Within DFT-HSE06, BaTaO3 (Pm-3m) (remark: doubtful: it includes the strain energy of another functional's geometry) is found to have a formation energy of -2.97 eV per atom. SrNa$_{2}$SeS (P3m1, trigonal) (1:1 superlattice) was studied in SOGGA, where its V/N equals 25.5 Å^3/atom. CdScCsS$_{3}$ (Cmcm, orthorhombic) was studied in WC, where its strong optical absorption onset E$_{onset}$ at 10 μm⁻¹ equals 2.606 eV, its reflectance at 589 nm equals 24.62 %, its refractive index at a wavelength of 589 nm equals 2.967, its optical constant k at λ = 589 nm equals 0.094, its refractive index at a wavelength of 193 nm equals 1.915 and its optical constant k at λ = 193 nm equals 1.401. 2H delafossite CuYO$_{2}$ was studied in DFT-r2SCAN, where its V/N equals 15.3 Å^3/atom. Within DFT-HSE06, Ir$_{7}$CoFe$_{4}$ (Cmmm, orthorhombic) (remark: not the ground state; doubtful: it includes the strain energy of another functional's geometry) is found to have a formation energy of -0.02 eV per atom. AgInAu$_{8}$La$_{2}$ (P-4m2, tetragonal) (2:2 superlattice) was studied in DFT-r2SCAN, where its formation energy equals -0.51 eV per atom. Al$_{2}$Ga$_{6}$SrBa (P4mm, tetragonal) (1:1 superlattice) was studied in SCAN, where its near-Fermi-level density of states (DOS, window half-width ≈ 0.4 eV) equals 0.268 states/eV per atom. Within DFT-PBEsol, Mg2YLuAu4Zn4 (P2/m) (1 + 1 superlattice) is found to have a V/N of 18.2 Å^3/atom. Within SCAN, NiAs-type PdTe is found to have a V/N of 21.2 Å^3/atom. When it is measured, the volume is 21.17 Å³/atom (diffraction). Sr<sub>2</sub>Y<sub>2</sub>CuAgSeSTe<sub>4</sub> (Cm) (m/n superlattice, m = 2, n = 2) was studied in MACE-MPA-0 (machine-learned potential), where its Hill shear modulus equals 23.24 GPa, its polycrystalline Young's modulus (Hill) equals 58.28 GPa, its isotropic Poisson ratio (VRH) equals 0.254, its speed of sound (longitudinal, polycrystalline) equals 3.533 km/s, its polycrystalline transverse sound velocity equals 2.029 km/s and its Debye temperature from elastic constants equals 220.7 K. Within DFT (LDA), cubic perovskite SnPbO$_{3}$ is found to have a calculated band gap of 1.24 eV. Experimentally, SnPbO3 (Fd-3m) has a band gap of 2.8 eV (powder, UV-vis diffuse reflectance). Within MACE-MPA-0 (machine-learned potential), SrAsH (R3m, rhombohedral) is found to have a stiffness matrix element C44 of 31.23 GPa, an isotropic Poisson ratio (VRH) of 0.263, a speed of sound (longitudinal, polycrystalline) of 4.212 km/s, a polycrystalline transverse sound velocity of 2.390 km/s and a Debye temperature from elastic constants of 280.0 K. Within TM, KCs$_{5}$Sb$_{2}$ (P-6m2, hexagonal) (remark: doubtful: it includes the strain energy of another functional's geometry) is found to have a formation energy of -0.41 eV per atom. InAlSe$_{2}$ (P4/mmm, tetragonal) (1:1 superlattice) was studied in rSCAN, where its V/N equals 22.9 Å^3/atom. Hf2Ti2Fe3Ir (P4mm) (2 + 2 superlattice) was studied in DFT-PBEsol, where its formation energy equals -0.51 eV per atom. Within rev-vdW-DF2, SnZnSSe (P3m1) is found to have a V/N of 26.0 Å^3/atom. Within SCAN+rVV10, ZnCd5SeSTe4 (P3m1) (1 + 1 superlattice) is found to have a hole conductivity effective mass (directional harmonic mean) of 0.240 m₀. Within MS-B86bl, Ni$_{4}$IrNb (F-43m, cubic) is found to have a near-Fermi-level density of states (DOS, window half-width ≈ 0.4 eV) of 1.038 states/eV per atom. MnCrB4 (P6/mmm) (2 + 2 superlattice) was studied in DFT-r2SCAN (remark: doubtful), where its V/N equals 7.8 Å^3/atom. Within MACE-MPA-0 (machine-learned potential), GaFe$_{2}$Ge (Fm-3m, cubic) is found to have a Hill shear modulus of 58.68 GPa, a polycrystalline Young's modulus (Hill) of 154.4 GPa, a stiffness matrix element C11 of 192.1 GPa, a stiffness matrix element C12 of 113.9 GPa, a stiffness matrix element C44 of 77.02 GPa and a highest Γ-point phonon frequency of the simulation cell of 213.2 cm-1. CoHf$_{2}$Sb (P2$_{1}$/m, monoclinic) was studied in PET-OMat-S (machine-learned potential), where its formation energy equals -0.48 eV per atom. LaBrClI (Pm, monoclinic) (3:3 superlattice) was studied in DFT-PBEsol, where its hole conductivity effective mass (directional harmonic mean) equals 0.997 m₀. Li2RuIrNi2Ga2 (P-4m2) (1 + 1 superlattice) was studied in M11-L, where its near-Fermi-level density of states (DOS, window half-width ≈ 0.4 eV) equals 0.463 states/eV per atom. CoRhWMo (Pmmm, orthorhombic) (2:2 superlattice) was studied in BEEF-vdW (remark: doubtful: it includes the strain energy of another functional's geometry), where its formation energy equals -0.02 eV per atom.